According to LDA+U, ScCu2AlO4 (space group P-3m1) has a cell volume per atom of 10.9 Å³ per atom.
At the PBE+U level, KFeBO₃ (space group P2₁2₁2₁, orthorhombic) shows a cell volume per atom of 14.5 Å³ per atom.
In experiments on unstrained Ba2CaWO6 (I4/m), the volume is 14.76 Å³/atom (diffraction). According to PET-MAD-S 1.6 (machine-learned potential), Ba2CaWO6 (space group Fm-3m) (-0.8% biaxial strain in the (001) plane) has a cell volume per atom of 14.6 Å³ per atom.
At the MACE-MPA-0 (machine-learned potential) level, LaSi₂NbO₈ (space group I-4m2, tetragonal) shows a cell volume per atom of 12.3 Å³ per atom.